Relaxed structures from a DFT study of Gd on Hf's site in HfS2 (P-3m1)

They can include metastable forms and reference structures, such as a clean host or a free molecule. Learned potentials proposed many of the starting structures, and made any amorphous part.

A periodic cell (GdHf17S36, charge -1), relaxed in r2SCAN+rVV10:
54
Lattice="10.8913 0 0 5.4457 9.4321 0 0 0 11.7602" pbc="T T T"
Hf 3.639 0.003 0.003
Hf 5.451 3.142 0.006
Hf 9.075 3.156 0.004
Hf 3.637 6.281 0.005
S 3.644 2.103 1.444
S 7.256 2.103 1.444
S 5.452 5.233 1.445
S 9.092 5.246 1.431
S 12.699 5.242 1.428
S 10.894 8.373 1.428
S 10.897 2.251 1.464
S 7.4 8.307 1.465
S 14.394 8.311 1.47
S 1.817 1.049 4.453
S 5.447 1.046 4.451
S 9.077 1.049 4.453
S 3.63 4.194 4.451
S 7.264 4.194 4.451
S 10.892 4.195 4.455
S 5.447 7.336 4.453
S 9.079 7.336 4.454
S 12.706 7.336 4.455
Hf 0.001 -0.001 5.88
Hf 7.262 0 5.88
Hf 1.816 3.145 5.88
Hf 5.447 3.144 5.876
Hf 9.076 3.145 5.881
Hf 3.631 6.289 5.88
Hf 7.263 6.289 5.88
Hf 10.892 6.289 5.884
Hf 9.076 9.431 5.88
S 3.632 2.096 7.304
S 7.26 2.096 7.306
S 10.892 2.096 7.307
S 5.447 5.238 7.304
S 9.075 5.239 7.31
S 12.708 5.239 7.309
S 7.261 8.383 7.308
S 10.891 8.385 7.31
S 14.522 8.384 7.308
S 1.958 1.127 10.286
S 5.45 1.062 10.335
S 8.939 1.129 10.291
S 3.644 4.191 10.334
S 7.256 4.186 10.33
S 10.895 4.201 10.318
S 5.449 7.171 10.291
S 9.089 7.332 10.317
S 12.703 7.332 10.318
Gd 5.451 9.431 11.749
Hf 1.824 3.149 11.758
Hf 7.278 6.278 11.757
Hf 10.902 6.291 11.757
Hf 12.708 9.428 11.758

A periodic cell (GdHf17S36, charge +1), relaxed in r2SCAN+rVV10 with forces of up to 0.10 eV/Å left:
54
Lattice="10.8913 0 0 5.4457 9.4321 0 0 0 11.7602" pbc="T T T"
Hf 9.094 9.395 0.041
Hf 5.508 3.117 0.127
Hf 7.316 6.288 0.064
Hf 10.921 6.262 0.08
S 7.214 8.417 1.275
S 12.802 5.192 1.428
S 10.416 1.464 1.461
S 3.564 2.087 1.485
S 7.204 2.126 1.529
S 9.115 5.177 1.47
S 5.433 5.304 1.494
S 10.949 8.38 1.47
S 14.789 9.08 1.454
S 3.614 4.204 4.445
S 1.806 1.047 4.465
S 5.444 1.036 4.458
S 9.057 1.059 4.518
S 7.273 4.205 4.458
S 10.88 4.19 4.469
S 5.441 7.349 4.464
S 9.069 7.342 4.462
S 12.706 7.352 4.468
Hf 3.628 0.005 5.897
Hf 7.242 0.005 5.931
Hf 10.886 0.006 5.903
Hf 5.442 3.15 5.854
Hf 12.708 3.148 5.891
Hf 9.064 3.156 5.929
Hf 7.258 6.293 5.895
Hf 10.884 6.295 5.899
Hf 14.519 6.289 5.892
S 3.641 2.109 7.308
S 7.226 2.118 7.327
S 10.897 2.103 7.349
S 5.439 5.228 7.31
S 12.701 5.244 7.334
S 9.072 5.255 7.348
S 7.258 8.387 7.344
S 14.52 8.379 7.349
S 10.877 8.384 7.351
S 8.761 1.226 10.128
S 2.192 1.226 10.154
S 5.487 6.935 10.169
S 3.689 4.187 10.292
S 5.446 1.12 10.376
S 10.914 4.091 10.442
S 7.21 4.163 10.382
S 9.165 7.29 10.361
S 12.786 7.362 10.437
Gd 5.507 9.418 10.941
Hf 7.223 0.067 11.737
Hf 8.997 3.117 11.736
Hf 2.002 3.166 11.662
Hf 3.72 6.174 11.69

A periodic cell (GdHf35S72, charge -1), relaxed in r2SCAN+rVV10:
108
Lattice="10.8913 -6.2881 -5.8801 0 12.5762 -5.8801 10.8913 6.2881 5.8801" pbc="T T T"
S 10.898 -2.067 -7.318
S 9.073 1.059 -7.321
S 12.717 1.06 -7.321
S 7.262 4.19 -7.316
S 10.896 4.191 -7.315
S 14.528 4.191 -7.318
S 5.456 7.325 -7.32
S 9.08 7.336 -7.315
S 12.711 7.335 -7.315
S 16.334 7.324 -7.321
S 3.66 10.468 -7.317
S 7.277 10.479 -7.322
S 10.896 10.483 -7.316
S 14.513 10.481 -7.32
S 18.13 10.463 -7.319
Hf 9.072 -3.128 -5.88
Hf 7.263 0.002 -5.879
Hf 10.896 0.015 -5.884
Hf 5.449 3.143 -5.879
Hf 9.076 3.142 -5.883
Hf 12.716 3.143 -5.883
Hf 3.635 6.287 -5.879
Hf 7.263 6.284 -5.883
Hf 10.896 6.287 -5.886
Hf 14.529 6.283 -5.883
Hf 1.83 9.413 -5.88
Hf 5.463 9.425 -5.884
Hf 9.081 9.437 -5.883
Hf 12.71 9.436 -5.883
Hf 16.328 9.424 -5.885
Hf 18.141 12.573 -5.881
S 9.082 5.24 -4.45
S 10.895 8.382 -4.451
S 10.894 -4.02 -4.414
S 9.072 -1.005 -4.447
S 12.718 -1.007 -4.448
S 7.262 2.106 -4.444
S 10.896 2.114 -4.446
S 14.529 2.105 -4.445
S 5.456 5.233 -4.446
S 12.709 5.241 -4.45
S 16.335 5.233 -4.444
S 3.669 8.355 -4.446
S 7.28 8.375 -4.447
S 14.511 8.374 -4.447
S 18.124 8.356 -4.448
S 1.968 11.441 -4.419
S 19.822 11.442 -4.411
S 5.49 11.514 -4.447
S 9.089 11.527 -4.445
S 12.701 11.525 -4.445
S 16.3 11.514 -4.448
S 1.97 1.133 -1.467
S 19.818 1.137 -1.468
S 10.898 16.593 -1.465
S 9.089 1.049 -1.434
S 12.701 1.05 -1.434
S 5.491 1.063 -1.433
S 16.301 1.061 -1.431
S 3.667 4.219 -1.431
S 7.281 4.2 -1.432
S 10.895 4.193 -1.429
S 14.51 4.202 -1.433
S 18.122 4.22 -1.431
S 5.456 7.343 -1.433
S 9.082 7.335 -1.429
S 12.709 7.335 -1.429
S 16.334 7.343 -1.434
S 7.262 10.471 -1.434
S 10.896 10.461 -1.432
S 14.529 10.471 -1.434
S 9.071 13.583 -1.431
S 12.717 13.578 -1.433
Hf 3.653 0.003 0.001
Hf 7.266 -0.001 0
Hf 10.896 0 0.001
Hf 14.524 0.001 0.001
Hf 9.082 3.139 0.004
Hf 12.709 3.139 0.004
Hf 1.828 3.156 0.001
Hf 5.462 3.15 0.005
Hf 16.327 3.151 0.005
Hf 3.635 6.29 0
Hf 7.262 6.291 0.004
Hf 10.896 6.288 0.007
Hf 14.529 6.292 0.004
Hf 5.449 9.433 0
Hf 9.076 9.433 0.004
Hf 12.716 9.432 0.004
Hf 7.264 12.574 0.001
Hf 10.894 12.561 0.005
Hf 9.072 15.708 0.001
S 3.661 2.112 1.441
S 7.278 2.095 1.441
S 10.896 2.093 1.438
S 14.512 2.096 1.443
S 18.131 2.109 1.436
S 9.081 5.24 1.436
S 12.711 5.239 1.436
S 5.455 5.251 1.441
S 16.334 5.251 1.442
S 7.262 8.386 1.436
S 10.896 8.384 1.436
S 14.529 8.385 1.438
S 9.073 11.516 1.442
S 12.716 11.516 1.442
S 10.895 14.643 1.438
Gd 10.891 6.289 5.876

A periodic cell (GdHf17S36, charge -1), relaxed in HSE06:
54
Lattice="10.8913 0 0 5.4457 9.4321 0 0 0 11.7602" pbc="T T T"
Hf 3.634 0.002 0.002
Hf 5.45 3.138 0.006
Hf 9.078 3.147 0.003
Hf 3.638 6.288 0.004
S 3.639 2.099 1.448
S 7.259 2.101 1.449
S 5.451 5.231 1.447
S 9.085 5.244 1.429
S 12.705 5.242 1.429
S 10.897 8.38 1.427
S 10.897 2.251 1.475
S 7.398 8.309 1.475
S 14.397 8.31 1.479
S 1.815 1.048 4.448
S 5.448 1.046 4.447
S 9.077 1.048 4.447
S 3.628 4.194 4.447
S 7.265 4.193 4.448
S 5.446 7.339 4.449
S 10.893 4.195 4.456
S 9.079 7.336 4.457
S 12.706 7.335 4.455
Hf 0 0.002 5.879
Hf 3.631 0.004 5.88
Hf 7.263 0.001 5.88
Hf 1.817 3.142 5.88
Hf 5.445 3.144 5.873
Hf 9.078 3.142 5.88
Hf 3.633 6.288 5.88
Hf 7.259 6.288 5.88
Hf 10.894 6.288 5.888
S 3.634 2.099 7.307
S 7.258 2.098 7.306
S 10.893 2.095 7.312
S 5.445 5.235 7.307
S 9.073 5.238 7.311
S 12.712 5.237 7.313
S 7.261 8.385 7.31
S 10.892 8.389 7.312
S 14.524 8.384 7.311
S 1.956 1.126 10.279
S 5.452 1.053 10.333
S 8.943 1.128 10.279
S 3.642 4.192 10.334
S 7.258 4.188 10.332
S 10.894 4.201 10.315
S 5.448 7.178 10.282
S 9.087 7.331 10.314
S 12.704 7.334 10.314
Gd 0.004 0.002 11.751
Hf 1.821 3.144 11.759
Hf 7.27 6.285 11.758
Hf 10.901 6.291 11.757
Hf 12.717 9.431 11.759

A periodic cell (GdHf17S36, net moment 1 μB), relaxed in HSE06:
54
Lattice="10.8913 0 0 5.4457 9.4321 0 0 0 11.7602" pbc="T T T"
Hf 5.461 3.134 0.004
Hf 9.083 3.147 0.007
Hf 3.646 6.284 0.002
Hf 7.279 6.275 -0.001
Hf 12.719 9.423 0.008
S 3.648 2.093 1.443
S 5.462 5.227 1.448
S 9.095 5.243 1.437
S 12.716 5.241 1.43
S 10.903 8.372 1.434
S 7.269 2.098 1.451
S 10.908 2.24 1.467
S 7.406 8.308 1.47
S 14.409 8.311 1.479
S 1.813 1.047 4.44
S 5.445 1.048 4.439
S 9.072 1.047 4.438
S 3.628 4.197 4.439
S 7.256 4.194 4.442
S 10.89 4.198 4.447
S 5.441 7.339 4.438
S 9.071 7.339 4.444
S 12.704 7.338 4.44
Hf 3.63 0.004 5.875
Hf 7.258 0 5.873
Hf 10.887 0.001 5.872
Hf 1.815 3.144 5.872
Hf 5.441 3.143 5.87
Hf 9.072 3.142 5.872
Hf 7.255 6.291 5.875
Hf 10.89 6.296 5.877
Hf 14.52 6.293 5.873
S 3.628 2.099 7.308
S 7.255 2.096 7.305
S 10.89 2.098 7.304
S 5.439 5.238 7.303
S 9.073 5.243 7.303
S 12.705 5.242 7.305
S 7.258 8.389 7.306
S 10.889 8.392 7.311
S 14.518 8.387 7.308
S 1.971 1.123 10.28
S 5.466 1.05 10.33
S 8.945 1.126 10.283
S 3.656 4.188 10.331
S 7.271 4.183 10.329
S 10.903 4.197 10.315
S 5.463 7.164 10.277
S 9.099 7.322 10.312
S 12.717 7.33 10.318
Gd 5.459 9.422 11.735
Hf 1.833 3.147 11.758
Hf 10.904 6.284 11.756
Hf 9.099 9.424 11.756

A periodic cell (GdHf17S36, charge +1), relaxed in HSE06:
54
Lattice="10.8913 0 0 5.4457 9.4321 0 0 0 11.7602" pbc="T T T"
Hf 9.097 9.396 0.049
Hf 5.506 3.121 0.131
Hf 7.317 6.288 0.07
Hf 10.927 6.258 0.088
S 7.202 8.426 1.262
S 12.811 5.193 1.43
S 14.784 9.074 1.443
S 10.409 1.449 1.452
S 3.572 2.086 1.493
S 7.202 2.121 1.537
S 9.117 5.175 1.474
S 5.436 5.3 1.499
S 10.953 8.379 1.471
S 3.613 4.203 4.443
S 1.809 1.048 4.465
S 5.443 1.036 4.455
S 9.056 1.059 4.512
S 7.274 4.204 4.455
S 10.877 4.193 4.47
S 5.441 7.347 4.465
S 9.068 7.342 4.46
S 12.704 7.352 4.469
Hf 5.442 3.15 5.849
Hf 3.63 0.004 5.893
Hf 7.239 0.005 5.929
Hf 10.889 0.005 5.899
Hf 12.706 3.15 5.887
Hf 9.063 3.158 5.928
Hf 7.259 6.291 5.891
Hf 10.882 6.297 5.896
Hf 14.517 6.288 5.889
S 3.639 2.108 7.303
S 7.228 2.117 7.323
S 10.896 2.102 7.343
S 5.441 5.23 7.304
S 12.698 5.245 7.327
S 9.072 5.258 7.344
S 7.259 8.386 7.338
S 10.874 8.383 7.347
S 14.521 8.381 7.342
S 8.748 1.233 10.131
S 2.204 1.23 10.158
S 5.493 6.922 10.168
S 3.699 4.192 10.29
S 5.443 1.125 10.379
S 7.208 4.163 10.387
S 9.165 7.29 10.373
S 12.788 7.363 10.447
S 10.915 4.081 10.46
Gd 5.499 9.42 10.927
Hf 7.216 0.072 11.74
Hf 8.987 3.117 11.748
Hf 2.015 3.168 11.669
Hf 3.726 6.182 11.698

A periodic cell (GdHf17S36, charge +1), relaxed in DD-RSH-CAM:
54
Lattice="10.8913 0 0 5.4457 9.4321 0 0 0 11.7602" pbc="T T T"
Hf 5.506 3.121 0.137
Hf 7.315 6.286 0.073
Hf 10.928 6.257 0.089
Hf 9.098 9.397 0.053
S 7.198 8.428 1.264
S 12.812 5.193 1.433
S 14.787 9.075 1.443
S 10.409 1.445 1.452
S 3.569 2.086 1.499
S 7.204 2.12 1.544
S 9.118 5.174 1.478
S 5.434 5.303 1.506
S 10.955 8.379 1.475
S 3.613 4.204 4.438
S 1.808 1.047 4.462
S 5.445 1.034 4.452
S 9.057 1.059 4.507
S 7.275 4.204 4.452
S 10.877 4.192 4.468
S 5.441 7.347 4.461
S 9.068 7.343 4.458
S 12.703 7.353 4.466
Hf 5.442 3.15 5.847
Hf 3.63 0.006 5.893
Hf 7.241 0.005 5.931
Hf 10.887 0.005 5.898
Hf 12.707 3.15 5.887
Hf 9.063 3.156 5.929
Hf 7.257 6.292 5.891
Hf 10.882 6.297 5.896
Hf 14.518 6.289 5.889
S 3.64 2.11 7.306
S 7.226 2.117 7.327
S 10.897 2.101 7.347
S 5.44 5.229 7.307
S 12.7 5.245 7.33
S 9.071 5.258 7.346
S 7.258 8.387 7.341
S 10.874 8.384 7.349
S 14.522 8.381 7.347
S 2.214 1.233 10.15
S 8.742 1.237 10.124
S 5.495 6.911 10.16
S 3.699 4.192 10.29
S 5.444 1.128 10.379
S 7.206 4.161 10.386
S 9.162 7.291 10.374
S 12.787 7.364 10.443
S 10.913 4.082 10.456
Gd 5.499 9.419 10.91
Hf 7.217 0.071 11.74
Hf 8.988 3.116 11.749
Hf 2.013 3.167 11.669
Hf 3.727 6.186 11.699

A periodic cell (GdHf17S36, charge -1), relaxed in DD-RSH-CAM:
54
Lattice="10.8913 0 0 5.4457 9.4321 0 0 0 11.7602" pbc="T T T"
Hf 3.639 0.004 0.003
Hf 5.451 3.142 0.006
Hf 9.075 3.155 0.004
Hf 3.637 6.281 0.005
S 9.092 5.246 1.439
S 12.7 5.243 1.436
S 10.894 8.373 1.436
S 3.644 2.103 1.452
S 7.256 2.103 1.452
S 10.897 2.251 1.472
S 5.452 5.233 1.453
S 7.401 8.308 1.474
S 14.394 8.311 1.478
S 1.816 1.049 4.445
S 5.446 1.046 4.443
S 9.077 1.049 4.445
S 3.63 4.194 4.443
S 7.263 4.194 4.443
S 10.892 4.195 4.447
S 5.447 7.336 4.445
S 9.078 7.336 4.445
S 12.705 7.336 4.447
Hf 0.001 -0.001 5.88
Hf 3.631 -0.001 5.88
Hf 7.262 0 5.88
Hf 1.816 3.145 5.88
Hf 5.447 3.144 5.876
Hf 9.076 3.145 5.881
Hf 3.631 6.289 5.88
Hf 7.263 6.289 5.88
Hf 10.892 6.289 5.884
S 3.632 2.096 7.312
S 7.261 2.096 7.314
S 10.892 2.096 7.315
S 5.447 5.238 7.312
S 9.075 5.239 7.318
S 12.708 5.239 7.318
S 7.262 8.384 7.316
S 10.892 8.386 7.318
S 14.522 8.384 7.316
S 1.958 1.126 10.277
S 5.45 1.061 10.326
S 8.939 1.129 10.283
S 3.644 4.191 10.326
S 7.256 4.186 10.322
S 10.894 4.201 10.309
S 5.449 7.171 10.283
S 9.089 7.332 10.309
S 12.702 7.331 10.31
Gd 5.451 9.431 11.749
Hf 1.824 3.148 11.758
Hf 7.278 6.278 11.757
Hf 10.902 6.291 11.757
Hf 12.708 9.428 11.758

A periodic cell (GdHf17S36, net moment 1 μB), relaxed in DD-RSH-CAM:
54
Lattice="10.8913 0 0 5.4457 9.4321 0 0 0 11.7602" pbc="T T T"
Hf 1.836 3.142 0
Hf 5.459 3.134 0.004
Hf 9.081 3.151 0.012
Hf 3.639 6.273 0.003
Hf 7.284 6.266 0.004
Hf 10.908 6.283 -0.001
Hf 12.719 9.422 0.012
S 9.102 5.246 1.448
S 12.71 5.236 1.44
S 10.899 8.372 1.44
S 3.654 2.097 1.452
S 7.265 2.101 1.459
S 10.908 2.241 1.471
S 5.46 5.229 1.453
S 7.403 8.308 1.471
S 14.412 8.304 1.478
S 5.441 1.05 4.436
S 1.812 1.051 4.432
S 9.073 1.051 4.433
S 3.628 4.193 4.434
S 7.258 4.196 4.435
S 10.888 4.195 4.433
S 5.442 7.337 4.436
S 9.072 7.339 4.435
S 12.702 7.337 4.436
Hf 3.624 0.002 5.873
Hf 7.258 0.003 5.871
Hf 10.888 0.003 5.871
Hf 5.444 3.146 5.872
Hf 9.073 3.147 5.871
Hf 12.701 3.146 5.869
Hf 7.259 6.291 5.875
Hf 10.887 6.288 5.873
Hf 14.52 6.29 5.873
S 3.626 2.1 7.307
S 7.26 2.099 7.311
S 10.887 2.099 7.309
S 5.442 5.242 7.309
S 9.071 5.242 7.311
S 12.702 5.242 7.309
S 7.255 8.388 7.311
S 10.887 8.386 7.308
S 14.518 8.387 7.309
S 1.976 1.125 10.267
S 5.467 1.054 10.326
S 8.944 1.13 10.281
S 3.657 4.184 10.324
S 7.27 4.179 10.322
S 10.906 4.196 10.314
S 5.464 7.161 10.282
S 9.103 7.325 10.312
S 12.716 7.331 10.315
Gd 5.465 9.429 11.732
Hf 9.098 9.43 11.757
